First-principles data

## As1 Au2 Cs4 P1 (Amm2)
HSE results
volumetric mass density: 5.840 g cm⁻³
nearest-neighbor distance averaged over all atoms: 3.055 angstrom
a-axis length: 6.817 angstrom
b lattice parameter: 11.07 angstrom
lattice parameter c: 7.776 angstrom
⟨d_NN⟩ (As site, 2-fold coordination): 2.512 angstrom

## Co2NiAl3 (P3m1)
EAM (force field) results
bulk elastic modulus: 74 GPa

## Co6 Si5 Ti1 (Cmmm)
r²SCAN results
total magnetic moment per atom: 0.50 μB per atom

## P2 Pb1 Pd7 (I4/mmm), biaxially strained by +2.4% in the (001) plane, cell otherwise fixed
r²SCAN results
E(ε) − E(0): 19.82 meV atom⁻¹
avg. in-plane stress (+ = tension): 7.752 GPa

## Ru2NiAl3 (P4/mmm)
MACE-MPA-0 (machine-learned potential) results
volume per atom: 13.1 A^3/atom

## MgC₂ (magnesium dicarbide) (P4₂/mnm), biaxially strained by -0.8% in the (001) plane
r²SCAN results
calculated minimum direct band gap: 3.203 eV

## Ni (nickel) (Pm3̄n)
r²SCAN results
total magnetic moment per atom: 0.68 μB per atom
experimental value: Ni (fcc, Fm-3m): saturation moment per atom = 0.61 μB

## S1 Te1 Ti1 (R3̄m)
PBEsol+DMFT results
max. long-lived d moment (PM state): 0.104 Bohr magnetons
largest instantaneous d-shell magnetic moment: 1.512 Bohr magnetons
QP mass enhancement: 1.157

## Cu1 V1 (Pm3̄m)
r²SCAN results
mean density of states in a window of roughly ±0.2 eV centred on E_F: 0.780 states/eV per atom
average Fermi velocity: 2.137 10⁵ m/s

## Nb2 S1 Se1 Te2 (P3m1), 10% unlike-species pairs, P3m1 ordering
HSE results
remark: doubtful: it includes the strain energy of another functional's geometry
E_form: -0.79 eV per atom

## Hf2 Nb4 Sc1 Zr1 (Cmm2), 0% unlike-species pairs, Cmm2 ordering
HSE results
mean density of states in a window of roughly ±0.4 eV centred on E_F: 1.131 states/eV per atom

## Ba1 O12 Sc2 Se4 (P1̄)
HSEsol results
calculated bandgap: 5.55 eV

## Mg4 Mo2 N1 (I4/mmm)
GGA-PBEsol results
lowest zone-center optical phonon frequency (negative if imaginary): -141.3 1/cm

## Se6 Ti5 (R3̄m)
MACE-MPA-0 (machine-learned potential) results
remark: doubtful: it includes the strain energy of another functional's geometry
E_form: -0.93 eV per atom

## Ag1 Bi1 Cs1 Rb1 (Ama2)
SCAN results
E_form: -0.39 eV per atom

## Cu21 Ir2 Ni1 (P2/m)
HSE12 results
mean density of states in a window of roughly ±0.4 eV centred on E_F: 0.299 states/eV per atom

## cotunnite-type cadmium difluoride, biaxially strained by +1% in the (010) plane
GGA-PBEsol results
effective mass of electrons: 0.33 mₑ
experimental value: unstrained CdF2 (Fm-3m): electron mass = 0.4 m_e

## Ni2PtCu4Al3 (P3m1)
MACE-MPA-0 (machine-learned potential) results
E_form: -0.18 eV per atom

## Cd1 Cl6 In1 Rb1 (P312)
r²SCAN results
effective mass of electrons: 0.66 mₑ

## Zn3Hg2S4Te (Imm2), -1.6% biaxial strain in the (001) plane
HSE results
calculated bandgap: 0.50 eV

## Li4 S4 Ti1 (I4̄2m)
r²SCAN results
θ_D^el: 344.6 K

## LiAlO2 (R3m)
GGA-PBEsol results
volumetric mass density: 2.711 g cm⁻³
nearest-neighbor distance averaged over all atoms: 1.772 angstrom
a-axis length: 3.020 angstrom
lattice parameter c: 15.33 angstrom
⟨d_NN⟩ (Li site, 4-fold coordination): 1.927 angstrom
experimental value: LiAlO2 (γ, P41212): density = 2.55 g/cm³

## Co2 Fe3 Ir1 Rh2 (Fmmm)
PBEsol+DMFT results
max. long-lived d moment (PM state): 2.107 Bohr magnetons
largest instantaneous d-shell magnetic moment: 2.546 Bohr magnetons

## Cr2 O6 Te1 (P4₂/mnm), in the ferromagnetic phase
GGA-PBEsol results
max. atomic spin moment m_s: 2.366 Bohr magnetons
experimental value: Cr2 O6 Te1 (P42/mnm): ordered moment = 2.45 μB (powder, for Cr, 4.2 K, neutron diffraction)

## Pt1 S6 Sn1 Ti1 (P3m1), keeping the ZrSnPtS₆ lattice
HSE results
calculated minimum direct band gap: 1.169 eV

## La2Rh4FeAs3 (P-4m2)
HSE results
total magnetic moment per atom: 0.33 μB per atom

## C1 O1 Te1 (R3m)
DFT-LDA results
effective mass of electrons: 0.83 mₑ

## SrNiP6 (C2/m)
PBEsol+DMFT results
max. long-lived d moment (PM state): 0.000 Bohr magnetons
largest instantaneous d-shell magnetic moment: 0.928 Bohr magnetons

## perovskite rubidium calcium hydride
PET-OMat-S (machine-learned potential) results
volume per atom: 18.7 A^3/atom
experimental value: volume = 18.80 Å³/atom (diffraction)

## Cu1 Ni2 Ti5 (Imm2)
r²SCAN results
volume per atom: 14.3 A^3/atom

## O1 Ta6 (C2/m)
SevenNet-l3i5 (machine-learned potential) results
Voigt–Reuss–Hill shear modulus: 58.32 GPa
aggregate Young's modulus Y (VRH): 156.0 GPa
isotropic Poisson ratio (VRH): 0.338
polycrystalline P-wave velocity: 3.881 km s⁻¹
S-wave velocity of the polycrystalline material: 1.921 km s⁻¹
θ_D^el: 252.0 K

## Mg3Sn5 (Pmmm), on the lattice of In3Sn5
DFT-LDA results
calculated bandgap: 0.00 eV